Calculated properties

Zr5Se8 (R-3m), on the lattice of Zr5S8 by DFT (r2SCAN) → calculated energy gap 0.00 eV
V5CoSi2 (P-4m2, no. 115) by hybrid DFT (HSE06) → bulk modulus B0 229 GPa
NiAg4Al5 (P3m1, no. 156), -1% biaxial strain in the (0001) plane by DFT (r2SCAN) → (0001) out-of-plane strain 0.895 %
Mn3N2 (I4/mmm), +3% uniaxial strain along [001] by DFT (LDA) (remark: not the ground state) → electronic density of states near the Fermi level (within about 0.2 eV) 0.739 states/eV per atom, DOS spin polarization near EF -29.83 %, largest atomic spin magnetic moment 2.785 μ_B; vs experiment: unstrained Mn3N2 (I4/mmm): ordered moment = 3.4 μB (for Mn, 11 K, neutron powder diffraction)